First-principles data

Q: What does HSE06 give for AlBPSb in No. 42 (remark: doubtful: it includes the strain energy of another functional's geometry)?
A: The formation energy per atom is 0.00 eV per atom.

Task: estimate the PET-OMat-S (machine-learned potential) result for Mn6ZnSn in P-6m2 (remark: not the ground state).
Answer: bulk modulus K 97 GPa

Task: estimate the PBEsol result for CdGaGeInN4 in No. 82.
Answer: electron effective mass 0.08 mₑ

Experiment gives AgSbSe2 (Fm-3m) a formation enthalpy of -91 kJ/mol (298 K, EMF).
Q: What does PBEsol give for AgSbSe2 (silver antimony diselenide) in No. 166?
A: The formation energy per atom is -0.19 eV per atom.

Q: What does TASK give for Pd3PtY2 in No. 166?
A: The density of states N(E) averaged over approximately E_F ± 0.2 eV is 0.413 states/eV per atom.

Measurements on LaBr3 (P63/m) find a volume of 30.98 Å³/atom (diffraction).
Task: estimate the MACE-MPA-0+D3(BJ) (machine-learned potential) result for LaBr3 (lanthanum(III) bromide) in No. 148.
Answer: volume per atom 39.4 Å^3/atom

Q: What does r2SCAN give for F3GaV in No. 221 (-2% biaxial strain in the (001) plane)?
A: The volume per atom is 13.5 Å^3/atom.

Task: estimate the HSE06 result for CaF6InV in No. 149 (+2% uniaxial strain along [0001], other dimensions held).
Answer: ⟨d_NN⟩ 2.090 angstrom, minimum distance from V to its nearest neighbors 1.955 angstrom and longest V–X distance (X = first-shell neighbor) 1.955 angstrom